Simulation summary

DFT (PBEsol) gives Al2AgCo (space group P4/mmm, tetragonal) a DOS within ~0.2 eV of EF of 0.341 states/eV per atom, a Fermi-surface average of vF of 6.230 10⁵ m/s and a spin polarization near the Fermi level of 5.00 %. DFT (PBE) predicts that PdZnAl (space group F-43m) (remark: without LO-TO splitting) has a highest-frequency Γ mode without LO–TO splitting of 232 cm⁻¹. PET-OMat-S (machine-learned potential) gives AlNiCoCu (space group F-43m, cubic) (remark: not the ground state; without LO-TO splitting) a highest-frequency Γ mode without LO–TO splitting of 315 cm⁻¹. DFT (LDA) predicts that Ta2LiKO6 (space group R3, rhombohedral) has a CBM effective mass of 0.90 mₑ. DFT (PBEsol) predicts that Al4CoNd (space group Pmma, orthorhombic) has a mass per unit volume of 5.039 g cm⁻³, a nearest-neighbor distance averaged over all atoms of 2.520 angstrom, a lattice constant a of 7.557 angstrom, a b lattice parameter of 3.996 angstrom, a unit-cell parameter c of 6.790 angstrom and a mean distance d_avg of the 13 nearest atoms from the Nd site of 3.159 angstrom. WC gives Cd2PbS3 (space group Cmmm, orthorhombic) (remark: without LO-TO splitting) a highest-frequency Γ mode without LO–TO splitting of 303 cm⁻¹. PW91 predicts that TiSiC2 (space group P6_3mc, hexagonal) has a CBM effective mass of 0.36 mₑ. DFT (PBE) predicts that a 2D slab of hafnium nitride bromide has an ionisation energy of 6.14 eV. PET-OMat-S (machine-learned potential) gives tetragonal zirconia (+1.5% uniaxial strain along [001]) a lowest optical phonon frequency at Γ (imaginary shown as negative) of 85.37 cm⁻¹. DFT (r2SCAN) gives NbN (space group Fm-3m) (remark: doubtful: it includes the strain energy of another functional's geometry) a heat of formation of -1.11 eV atom⁻¹. As measured, NbN (phase not stated) has a formation enthalpy of -56.2 kcal/mol (298 K). WC gives NbZrBa2O6 (space group P4/mmm, tetragonal) (remark: doubtful: it includes the strain energy of another functional's geometry) a heat of formation of -3.25 eV atom⁻¹. DFT (PBE) gives InCuPt2 (space group P4/mmm, tetragonal) (+1% uniaxial strain along [100]) a DOS within ~0.2 eV of EF of 0.270 states/eV per atom, an E(ε) − E(0) of 0.526 meV atom⁻¹ and a uniaxial stress (+ tensile, − compressive) of 1.157 GPa. DFT (PBEsol) gives NiCoSi (space group F-43m, cubic) (remark: without LO-TO splitting) a highest-frequency Γ mode without LO–TO splitting of 335 cm⁻¹. DFT (r2SCAN) predicts that ZnK4P2 (space group R-3m, rhombohedral) (remark: doubtful) has a hole effective mass mh* harmonically averaged over directions of 2.694 mₑ. DFT (PBE) gives Cr2CaSrO4 (space group I4/mmm, tetragonal) (remark: not the ground state) a net magnetization of 0.75 Bohr magnetons per atom. DFT (PBEsol) predicts that Ga2PdLi (space group Fm-3m, cubic) has a DOS within ~0.2 eV of EF of 0.222 states/eV per atom, a Fermi-surface average of vF of 10.74 10⁵ m/s, an intraband plasma frequency ωp (isotropic average) of 7.145 eV and a bulk resistivity × MFP, directional mean of 11.16 10⁻¹⁶ Ω m². DFT (LDA) predicts that MoFeBa2Se6 (space group I4/m, tetragonal) (remark: doubtful) has a spin polarization near the Fermi level of -65.08 % and a largest local spin magnetic moment μ_spin of 2.349 μB. DFT (r2SCAN) gives a 2D slab of SnMoS4 (on the lattice of ZrSnS4) a work function of 5.91 eV. PBE+U gives WCoYO6 (space group P-31c, trigonal) a largest local spin magnetic moment μ_spin of 0.000 μB. PET-OMat-S (machine-learned potential) predicts that MoTiSi2 (space group R-3m) has a C44 of 86.37 GPa, a VRH Poisson's ratio of 0.377, a longitudinal sound speed in the polycrystalline material of 5.807 km s⁻¹, a vt (polycrystal) of 2.580 km s⁻¹ and an elastic-constant Debye temperature TD of 344.1 K. DFT (PBE) gives SnTiPb2O6 (space group P4/mmm, tetragonal) (on the lattice of Ba2TiSnO6) a nearest-neighbor distance averaged over all atoms of 2.180 angstrom and a mean distance d_avg of the 12 nearest atoms from the Pb site of 2.899 angstrom. PBE+D3 gives Na5AgF6 (space group P2/m) (+0.8% uniaxial strain along [100]) (remark: doubtful) a hole effective mass mh* harmonically averaged over directions of 9.181 mₑ. DFT (r2SCAN) predicts that HfTi2BaO6 (space group P4/mmm, tetragonal) has a DOS within ~0.2 eV of EF of 0.456 states/eV per atom. PET-MAD-S 1.6 (machine-learned potential) gives hexagonal cesium magnesium chloride (space group P6_3/mmc, hexagonal) (+1.5% uniaxial strain along [0001]) an E(ε) − E(0) of 1.134 meV atom⁻¹ and a uniaxial stress (+ tensile, − compressive) of 0.853 GPa. DFT (PBEsol) gives CuAl (space group P4/nmm, tetragonal) a V/N of 13.3 Å³/atom. Measurements on CuAl (C2/m) find a volume of 14.03 Å³/atom (diffraction). DFT (LDA) gives FeCl2 (space group R-3m) a lowest optical phonon frequency at Γ (imaginary shown as negative) of 166.1 cm⁻¹. DFT (PBE) gives A7 antimony (+0.5% uniaxial strain along [11-20]) a lattice constant a of 4.377 angstrom, a unit-cell parameter c of 11.47 angstrom, a mass per unit volume of 6.353 g cm⁻³, a nearest-neighbor distance averaged over all atoms of 2.952 angstrom, a min. Sb–1NN distance of 2.952 angstrom and a maximum first-shell Sb–neighbour separation r_max of 2.958 angstrom. Measurements on unstrained Sb (A7, alpha-arsenic type, R-3m) find a = 4.3, c = 11.252 Å. Measurements on unstrained Sb (grey, R-3m) find a density of 6.68 g/cm³ (293 K). r2SCAN+rVV10 predicts that 2H-tungsten diselenide has a V/N of 20.8 Å³/atom. When WSe2 (P63/mmc) is measured, the volume is 20.26 Å³/atom (diffraction). DFT (r2SCAN) gives In5NAs4 (space group I-4m2, tetragonal) a V/N of 25.4 Å³/atom. DFT (PBEsol) predicts that Fe3InO6 (space group R3, rhombohedral) (-1.5% biaxial strain in the (0001) plane) has a net magnetization of 0.50 Bohr magnetons per atom. DFT (r2SCAN) gives LuMn4Al8 (space group I4/mmm) a DOS within ~0.4 eV of EF of 0.541 states/eV per atom. LAK predicts that rubidium nickel fluoride (space group Pm-3m, cubic) has a largest local spin magnetic moment μ_spin of 1.739 μB.